When HfS2 [I-42d] is calculated with DFT-HSE06, the theoretical direct gap Eg,dir is 3.148 eV.
We ran PBE+SOC on TiZrHf2O8 [C222] ((001) in-plane biaxial strain of +3.6%) and found that its theoretical direct gap Eg,dir is 2.977 eV.
We ran PW91 on perovskite SnBaO3 ((111) in-plane biaxial strain of +1%) and found that its theoretical direct gap Eg,dir is 0.857 eV. Experiment gives unstrained SnBaO3 (cubic perovskite, Pm-3m) a smallest direct gap of 3.57 eV (single crystal, 300 K, STEM-EELS).
When Mo2SeTe3 [Imm2] is calculated with rev-vdW-DF2, the theoretical direct gap Eg,dir is 0.848 eV.
When Ga5InP6 [Cm] ((001) in-plane biaxial strain of +1.5%) is calculated with DFT-PBE, the theoretical direct gap Eg,dir is 0.957 eV.
We ran revPBE+D3(BJ) on a nanosheet of GaS and found that its theoretical direct gap Eg,dir is 2.815 eV.
When In2GaAlS6 [P-6m2] is calculated with DFT-PBEsol, the theoretical direct gap Eg,dir is 0.381 eV.
When AlInN2 [P3m1] (under uniaxial strain of +3% in the [0001] direction) is calculated with HSE06@PBE, the theoretical direct gap Eg,dir is 1.067 eV. In experiments on Al0.5In0.5N (alloy, wurtzite, P63mc), the optical gap is 2.56 eV (film, sputtered on sapphire, degenerate n-type 10^20-10^21 cm-3, Burstein-Moss shifted).
When Ga2InScO6 [R3] is calculated with PBE0, the theoretical direct gap Eg,dir is 5.446 eV.
When GaInN2 [P3m1] ((0001) in-plane biaxial strain of -1%) is calculated with GW (G0W0@PBE), the theoretical direct gap Eg,dir is 0.537 eV. Experimentally, In0.5Ga0.5N (alloy, wurtzite, P63mc) has a band gap of 1.75 eV (film, 295 K, optical absorption).
When MgPbS2 [P3m1] is calculated with HSE06@PBE, the theoretical direct gap Eg,dir is 2.327 eV.
We ran r2SCAN+rVV10 on Ti2LuNaO6 [Amm2] and found that its theoretical direct gap Eg,dir is 3.330 eV.
We ran DFT-PBEsol on ferroselite (FeSe2) and found that its theoretical direct gap Eg,dir is 0.890 eV.
We ran DFT-HSE06 on Sc2Ge2Te5 [P-3m1] and found that its theoretical direct gap Eg,dir is 1.068 eV.
We ran DFT-PBEsol on Al3ScN4 [Pm] and found that its theoretical direct gap Eg,dir is 3.719 eV.
When AlGa4P5 [R3m] (under +2.25% shear between [11-20] and [1-100]) is calculated with LAK, the theoretical direct gap Eg,dir is 2.536 eV.
We ran DFT-PBE on Ge4TeSe3 [R3m] (under uniaxial strain of +3.6% in the [0001] direction) and found that its theoretical direct gap Eg,dir is 0.311 eV.
When Al3PAs2 [I-4m2] is calculated with PW91, the theoretical direct gap Eg,dir is 1.854 eV.
When TiCuLi2NaSe4 [P-42m] ((001) in-plane biaxial strain of -3%) is calculated with DFT-PBE, the theoretical direct gap Eg,dir is 1.841 eV.
We ran GW (G0W0@PBE) on antifluorite Rb2Te [Fm-3m] and found that its theoretical direct gap Eg,dir is 3.646 eV.
We ran PBE+D3 on InAlSe2 [Cm] (+2% uniaxial strain along [100], other dimensions held) and found that its theoretical direct gap Eg,dir is 1.122 eV.
We ran rev-vdW-DF2 on PbCdSeTe [R3m] and found that its theoretical direct gap Eg,dir is 0.994 eV.
When AgCsO [I4/mmm] (at a pressure of 4 GPa) is calculated with PBE+D3(BJ), the theoretical direct gap Eg,dir is 1.493 eV.
When TiZrPb2O6 [Pmm2] ((010) biaxial strain, ε∥ = +2.25%, ε⊥ = 0) is calculated with DFT-PBEsol, the theoretical direct gap Eg,dir is 2.326 eV.